According to PBEsol, Sc4Y2O9 in R3 has a volume per atom of 11.7 Å³/atom.

At the WC level, PbSiS3 in R3c shows a volume per atom of 26.6 Å³/atom.

According to MACE-MPA-0 (machine-learned potential), Ti2Au3In3 in Amm2 (at 4.5 GPa) has a volume per atom of 18.1 Å³/atom.

At the rVV10 level, Al2B4N5As in Cm shows a volume per atom of 12.9 Å³/atom.

In the lab, SnO2 (P42/mnm) shows a volume of 11.91 Å³/atom (diffraction). At the CHGNet 0.3.0 (machine-learned potential) level, alpha-PbO2-type SnO2 in Pbcn shows a volume per atom of 12.4 Å³/atom.

Experimentally, Pt (Fm-3m) at ambient pressure has a volume of 15.08 Å³/atom (diffraction). According to r2SCAN, fcc platinum (at 6 GPa) has a volume per atom of 15.0 Å³/atom.

As measured, Au (Fm-3m) has a volume of 16.88 Å³/atom (293 K, diffraction). At the LDA level, gold in Fm-3m shows a volume per atom of 16.6 Å³/atom.

According to PET-OMat-S (machine-learned potential), Ti4MoC5 in R-3m has a volume per atom of 10.2 Å³/atom.